First-principles data

Cs2PbF6 (P-3m1, #164), (11-20) slab, slab thickness = 9.6 Å / r²SCAN / ionization energy: 8.56 eV
InGa4As3Sb2 (R3m, #160) / SG4 / density of states within about 0.2 eV of the Fermi level: 0.030 states/eV per atom
Sn8Ge2S9Se (P1, #1) / HSE06 (remark: doubtful: the k-points may have missed a band edge, or a crossing of bands) / calculated widest gap near the Fermi level: 0.232 eV / calculated gap between filled and empty levels: 0.232 eV
Co2Pt4Ni3 (C2/m) / MACE-MPA-0 (machine-learned potential) / shear modulus (Hill average): 76.33 GPa / Young's modulus (Hill average): 205.2 GPa / Poisson's ratio (Hill average): 0.344 / longitudinal speed of sound in a polycrystal: 4.658 km/s / transverse speed of sound in a polycrystal: 2.270 km/s / elastic Debye temperature: 319.8 K
L12 Pt3In (Pm-3m), (111) surface, 11.5 Å film / r2SCAN+D3(BJ)+SOC / density of states within about 0.2 eV of the Fermi level: 0.752 states/eV per atom
CuGeO3 (copper germanate), sheet / optPBE-vdW / largest spin moment on one atom: 0.599 μB
omega-titanium / GGA-PBEsol / volume: 16.4 Å³/atom; vs experiment: Ti (P63/mmc): volume 17.66 Å³/atom (diffraction)
Janus SnSSe (P3m1), sheet, 5 layers / rev-vdW-DF2 (remark: doubtful: the gap is so narrow that the bands may be inverted) / mean electron mass: 0.37 m_e
InAl4N2P3 (R3m, #160), (11-20) slab, slab thickness = 7.3 Å / HSE12s+SOC / ionization energy: 5.82 eV
Sr2Pd3AuGa4 (P-4m2, #115), substitutional In impurity at the Ga site (site 1 of 3), 1 of 16 replaced / MACE-MPA-0 (machine-learned potential) / substitution energy: 0.27 eV
MgZrCo2 (Fm-3m, #225) / v2-sregTM / density of states within about 0.2 eV of the Fermi level: 0.328 states/eV per atom / mean Fermi velocity: 3.263 10⁵ m/s
Sr2IrN2 (I4/mmm, #139), (001) slab, slab thickness = 12.4 Å / HSEsol / calculated band gap: 0.00 eV
Fe8Al2Si (C2/m, #12), (100) slab, slab thickness = 5.0 Å / GGA-PBEsol / surface energy: 2.61 J/m2
HfWO5 (Pm, #6), neutral W-site vacancy (site 2 of 2), simulation box of 28 atoms / BEEF-vdW / net spin moment of the cell: 6 μB / largest spin moment on one atom: 0.778 μB
half-Heusler ZrNiBi, (110) slab, slab thickness = 8.8 Å / GGA-PBEsol / work function: 4.12 eV
LaYO4 (Cm), (010) surface, 4.0 Å film / GGA-PBEsol / surface energy: 0.98 J/m2
TaCo2Al (Fm-3m), W substituting for Co, 1 in 16 / PBEsol+DMFT / largest lasting moment of a d shell in the paramagnet: 0.706 μB / largest instantaneous moment of a d shell: 1.499 μB
CdGa2O4 (cadmium gallate) (P-42m, #111), neutral Cd-site vacancy, simulation box of 28 atoms / HSE06 / calculated gap between filled and empty levels: 2.047 eV / net spin moment of the cell: 2 μB / largest spin moment on one atom: 0.429 μB
Mo2Al (P-3m1), (10-11) surface, 8.8 Å film / HSE12s / calculated band gap: 0.00 eV
ScBi3Sb2Te9 (P3m1, #156), substitutional Pb impurity at the Bi site (site 3 of 3), 1 of 9 replaced / r2SCAN+rVV10 / substitution energy: -0.17 eV
Sc4Hf5ZrCo4 (P1) / r2SCAN+rVV10 (remark: doubtful: it includes the strain energy of another functional's geometry) / energy of mixing from Sc2Zr3Co2 and Sc2Hf3Co2 in the C2/m structure: 1.284 meV/atom
Ta4NbN5 (Cm), V substituting for Ta (site 3 of 4), 1 in 12 / HSE06 / density of states within about 0.4 eV of the Fermi level: 0.030 states/eV per atom
Mo2S2SeTe (Cm, #8) / r2SCAN+D3(BJ) / mean electron mass: 0.62 m_e
NiGeP3 (Cc, #9), (010) slab, slab thickness = 10.6 Å / r2SCAN+rVV10 / density of states within about 0.2 eV of the Fermi level: 0.221 states/eV per atom
YScTa2Ir4P4 (Pm, #6) / TPSS (remark: doubtful: it includes the strain energy of another functional's geometry) / energy of formation: -0.65 eV/atom
Sr6SnGeO2 (Imm2, #44) / HSE06 / calculated band gap: 0.45 eV
Ni2AuSn2Sb2 (R-3m, #166), (10-11) slab, slab thickness = 11.0 Å / OFR2 (remark: doubtful: it includes the strain energy of another functional's geometry) / surface energy: 0.67 J/m2
CaTlTeI (R3m, #160), sheet, 2-layer / HISS / calculated band gap: 1.23 eV
La6P3As2Bi (C2/m, #12), neutral Xe in an interstitial position, 36-atom host supercell, chemical potentials taken from the elemental phases / r2SCAN+SOC (remark: doubtful: it includes the strain energy of another functional's geometry) / defect formation energy: 5.70 eV
YPt3As (I4mm, #107), (100) slab, slab thickness = 6.0 Å / HISS / density of states within about 0.2 eV of the Fermi level: 0.342 states/eV per atom
Ni2ZrGe2 (P4/nmm, #129), (100) slab, slab thickness = 5.7 Å / LDA / work function: 4.54 eV
Ba2NiGe (R3m, #160), neutral Ni-site vacancy, 28-atom host supercell, chemical potentials taken from the elemental phases / HSE06 (remark: doubtful: it includes the strain energy of another functional's geometry) / defect formation energy: 0.60 eV